Simulation summary

## B1 lead(II) telluride
r2SCAN+rVV10 results
volume per atom: 34.2 Å3/atom
experimental value: volume 29.18 Å³/atom (diffraction)

## MgMnSi [Pnma]
DFT (r2SCAN) results
volume per atom: 16.4 Å3/atom